Task: estimate the HSE06+D3(BJ) result for monoclinic SbSeCl (space group C2/m).
Answer: computed smallest direct gap 2.049 eV

Q: What does r2SCANh+SOC give for tetragonal Hg3ZnSe4 (space group I-42m) (remark: doubtful: the k-mesh, or the interpolation on it, may be too coarse)?
A: The computed smallest direct gap is 0.253 eV.

Q: What does DFT (PBEsol) give for zinc-blende beryllium telluride?
A: The computed smallest direct gap is 3.625 eV.
In the lab, it shows a smallest direct gap of 4.1 eV (zinc blende, 300 K, optical reflection).

Task: estimate the DFT-LDA result for monoclinic Mg2BN2Cl (space group C2/c).
Answer: computed smallest direct gap 3.800 eV

Task: estimate the r2SCAN meta-GGA result for half-Heusler NbIrGe (space group F-43m) (+1.5% uniaxial strain along [111]).
Answer: computed smallest direct gap 1.428 eV

Task: estimate the DSH result for monoclinic AlGaInN3 (space group Cm).
Answer: computed smallest direct gap 2.868 eV

Q: What does DFT-LDA give for orthorhombic Au2Cs3I (space group Immm)?
A: The computed smallest direct gap is 2.477 eV.

Q: What does HSE06 hybrid DFT give for tetragonal indium phosphide (space group P42/mnm)?
A: The computed smallest direct gap is 1.519 eV.
Experimentally, InP (F-43m) has a band gap of 1.42 eV.

Task: estimate the HSE06+D3(BJ) result for rhombohedral aluminum monotelluride (space group R3m) (at 1.5 GPa).
Answer: computed smallest direct gap 2.455 eV

Task: estimate the HSE03 result for MgCd3S3Se (space group P3m1).
Answer: computed smallest direct gap 1.816 eV

Q: What does RS-DDH give for In2GaAl2P5 (space group I-4m2) (+0.75% shear strain between [110] and [001])?
A: The computed smallest direct gap is 2.192 eV.

Q: What does LAK give for K2NiF4-type dicalcium silicate?
A: The computed smallest direct gap is 5.844 eV.

Q: What does HSE06+D3(BJ) give for orthorhombic diphosphorus trisulfide (space group Pnma)?
A: The computed smallest direct gap is 1.585 eV.

Task: estimate the TASK result for tetragonal Ga2ZnGeN4 (space group I-42m) (on the lattice of ZnAl2GeN4).
Answer: computed smallest direct gap 2.959 eV
Experimentally, unstrained Ga2ZnGeN4 (alloy, P63mc) has a band gap of 3.02 eV.

Task: estimate the HSE06 hybrid DFT result for monoclinic AlAgSe2O8 (space group C2/m).
Answer: computed smallest direct gap 3.991 eV

Task: estimate the r2SCAN meta-GGA result for trigonal Sn2ZrS3Se3 (space group P3m1).
Answer: computed smallest direct gap 1.195 eV